CSi$_9$ (I-4m2), neutral lithium in an interstitial position, 50 atoms/cell by PBE => average DOS within approximately ±0.4 eV of the Fermi level 0.096 states/eV per atom
gamma-TiCu (P4/nmm) by PBE => cell volume per atom 14 A^3/atom [lab value: volume 14.22 Å³/atom (diffraction)]
CaRhO$_3$ (Cmcm) by PBEsol => average DOS within approximately ±0.4 eV of the Fermi level 0.479 states/eV per atom, spin polarization P close to the Fermi level -20.44 %, largest single-site spin moment (m$_{max}$) 0.545 μB
CdZnS$_2$ (R3m), (11-20) surface plane, 7.9 Å thick layer by HSE06 => computed electronic band gap 3.2 eV
VNbN$_2$ (P3m1) by PET-OMAD-S (machine-learned potential) => cell volume per atom 12 A^3/atom
Fe2PCl (P4mm) by LDA => net spin moment 1.1 Bohr magnetons per atom
ZrSnSe$_4$, neutral selenium-on-tin antisite in a sheet, 36 atoms/cell by PBE => thickness d from the bottommost to the topmost atom 3.362 Å, average nearest-neighbor outward relaxation at the defect site -0.094 Å, largest atomic shift in the host crystal 0.176 Å
ScCoTeSe (P3m1), (11-20) surface, 5.5 Å film by LDA => average DOS within approximately ±0.2 eV of the Fermi level 0.952 states/eV per atom
RuNiSi4 (C2/m) by PBEsol => lattice parameter along the a axis 12.43 Å, lattice constant b 3.803 Å, cell parameter along the c axis 6.944 Å, theoretical density 5.529 g/cc, average distance from each atom to its closest neighbor 2.323 Å, cell angle beta (conventional cell) 95.12 °
Ge2TeSe (Pm) by PBEsol => computed electronic band gap 0.2 eV
Cd$_3$Hg$_3$Be$_2$Zn$_4$S$_{12}$ (Cm) by PBE => enthalpy of mixing ΔH$_{mix}$ from the P3m1 end members CdHgZn$_2$S$_4$ and CdHgBe$_2$S$_4$ -2.752 meV atom⁻¹
Sn3GeS8 (I-42m) by PBE+D3(BJ) => bulk modulus B 29 GPa